With rSCAN, we obtain for RbY2TlSe4 (No. 187) an average electron effective mass of 0.72 m_0.
Calculations on NbO2 (No. 141) (+3% isotropic strain within the (001) plane) with r2SCAN meta-GGA yield a unit-cell edge length a of 4.133 Å, a cell length c of 8.718 Å, a density of 5.571 g/cm3, a mean distance to the closest neighbouring atom of 2.067 Å, a min. Nb–1NN distance of 2.067 Å and a longest Nb–neighbour distance in the first coordination sphere of 2.121 Å. Measurements on unstrained NbO2 (I41/a) find a density of 5.9 g/cm³ (single crystal, 293 K).
Calculations on RbAu2PSe4 (No. 23) (+1.5% isotropic strain within the (001) plane) with rev-vdW-DF2 yield an average electron effective mass of 0.35 m_0.
Calculations on MnFe3PtNi3 (No. 8) (shear strain of +2.4% between the [010] and [001] directions) with DFT (PBEsol) (remark: not the ground state) yield a mean distance to the closest neighbouring atom of 2.474 Å, a min. Fe–1NN distance of 2.429 Å and a longest Fe–neighbour distance in the first coordination sphere of 2.621 Å.
Calculations on ZrSeTe (No. 24) with DFT (PBEsol) yield a median of the optical transition energies of 3.205 eV.
With r2SCAN meta-GGA, we obtain for Zr3Pd5 (No. 123) a volume of 17.6 A^3/atom.
Calculations on GaPO4 (I41/a) (at 6 GPa) with PET-OMat-S (machine-learned potential) yield a volume of 10.7 A^3/atom. Experiment gives GaPO4 (P3121) at ambient pressure a volume of 12.74 Å³/atom (293 K, diffraction).
Calculations on PbSnZn2Te4 (C2/m) with MACE-MPA-0 (machine-learned potential) (remark: doubtful: it relaxed to a cell whose proportions differ from the given one's by over 8%) yield a volume of 29.8 A^3/atom.
Calculations on Cr2O3 (No. 71) (parallel magnetic moments) with HLE17 yield a net magnetization of 1.20 μ_B/atom.
With DFT (PBEsol), we obtain for ordered Zr0.5Ti0.5Ta6W (No. 202) (uniaxially strained by +3% along [110]) an electronic density of states near the Fermi level (within about 0.4 eV) of 1.010 states/eV per atom, an E(ε) − E(0) of 6.285 meV per atom and a uniaxial stress (tension positive) of 3.896 GPa.
With HSE06 hybrid DFT, we obtain for Ga4Al2N3AsP2 (No. 146) (+2.4% isotropic strain within the (0001) plane) an electronic density of states near the Fermi level (within about 0.4 eV) of 0.043 states/eV per atom.
Calculations on Ag2ZnSnSe2Te2 (C2) with r2SCAN meta-GGA yield a ΔH_f of -0.33 eV atom⁻¹.
Calculations on ordered Cd2Mg0.5Hg0.5BeTe4 (No. 44) with DFT (PBEsol) yield an average electron effective mass of 0.09 m_0.
Calculations on PbGe2SSe2 (No. 156) with PET-MAD-S 1.6 (machine-learned potential) yield a ΔH_f of -0.31 eV atom⁻¹.
With DFT (PBEsol), we obtain for RuBi2O6 (No. 12) (-1.6% isotropic strain within the (100) plane) a volume of 12.9 A^3/atom.
With HSE06+D3, we obtain for C6H8N2O2 (No. 14) a min. O–1NN distance of 1.286 Å and a longest O–neighbour distance in the first coordination sphere of 1.286 Å.
Calculations on In4Al3N2Sb5 (R3m) with PET-OMat-S (machine-learned potential) yield a ΔH_f of 0.13 eV atom⁻¹.
With HSE06 hybrid DFT, we obtain for V4CoNi3Si4 (No. 25) (under 4 GPa pressure) an electronic density of states near the Fermi level (within about 0.4 eV) of 0.300 states/eV per atom.
Calculations on NbRh2Al5 (No. 8) with HSE06 hybrid DFT yield a ΔH_f of -0.65 eV atom⁻¹.
With HSEsol, we obtain for TiNb2Mo9 (No. 71) an electronic density of states near the Fermi level (within about 0.4 eV) of 0.426 states/eV per atom.
Calculations on VCo7 (No. 187) with PBEsol+SOC (remark: doubtful) yield an electronic density of states near the Fermi level (within about 0.2 eV) of 0.988 states/eV per atom, a largest local magnetic moment (spin contribution) of 1.443 μB and a maximum on-site orbital magnetic moment (absolute value) of 0.064 μB.
Calculations on Ag2Pt2Ga (No. 71) with DFT (PBEsol) yield a volume of 16.9 A^3/atom.
With r²SCAN+D3(BJ), we obtain for HfPtS4 (No. 1) an average electron effective mass of 0.79 m_0.
Calculations on Ti3Co5 (No. 65) with MEAM (force field) yield a G_H of 61.59 GPa, an E_VRH of 164.8 GPa, a Poisson's ratio (Voigt–Reuss–Hill average) of 0.338, an aggregate compressional wave velocity V_P of 5.808 km/s, a polycrystalline transverse sound velocity of 2.875 km/s and an elastic Debye temperature θ_D of 417.3 K.